Ti$_{3}$TaC$_{4}$ (space group #221) / rVV10 / bulk modulus K: 264 GPa
ZnLaSbSe (space group #129) / SevenNet-l3i5 (machine-learned potential) (remark: doubtful: it relaxed to a cell whose proportions differ from the given one's by over 8%) / bulk modulus K: 53 GPa
wurtzite gallium nitride (space group #186), cell parameters taken from AlN / MACE-MPA-0 (machine-learned potential) / bulk modulus K: 226 GPa [measured: unstrained GaN (P63mc): bulk modulus 210 GPa (isotropic average of measured elastic constants)]
ordered GaTe$_{0.5}$Se$_{0.5}$ (space group #164) / MACE-MPA-0+D3(BJ) (machine-learned potential) / bulk modulus K: 32 GPa
wurtzite AlP (space group P63mc) / PET-OMat-S (machine-learned potential) / bulk modulus K: 83 GPa [measured: AlP (F-43m): bulk modulus 95 GPa]
zinc blende aluminum nitride / PBEsol / bulk modulus K: 200 GPa [measured: AlN (P63mc): bulk modulus 201 GPa (ceramic, hot pressed, 1% porosity)]
AlY$_{3}$N$_{4}$ (space group #166) / SevenNet-0 (machine-learned potential) / bulk modulus K: 173 GPa
Co (space group Fm-3m) / SevenNet-0 (machine-learned potential) / bulk modulus K: 123 GPa [measured: bulk modulus 182 GPa (300 K)]
wurtzite Si$_{0.5}$Ge$_{0.5}$ / LDA / bulk modulus K: 86 GPa
3C-silicon carbide (space group #216) / SevenNet-l3i5+D3(BJ) (machine-learned potential) / bulk modulus K: 208 GPa [measured: bulk modulus 227 GPa (3C, Raman)]
TaRu3 (space group Pm-3m) / PBE / bulk modulus K: 278 GPa
ordered InAs$_{0.5}$Sb$_{0.5}$ (space group #115), cell parameters taken from In$_{2}$PSb / PET-OMAD-S (machine-learned potential) / bulk modulus K: 61 GPa
Pd$_{6}$FeMn (space group #225) / PBE / bulk modulus K: 161 GPa
Ga$_{2}$CoRu (space group #225) / PET-OMAD-S (machine-learned potential) / bulk modulus K: 198 GPa
ordered Sn$_{0.5}$Si$_{0.5}$O$_{2}$ (space group #113) / rigid-ion Morse (force field) / bulk modulus K: 250 GPa
SbBP$_{2}$ (space group #156) / PET-MAD-S 1.6 (machine-learned potential) / bulk modulus K: 64 GPa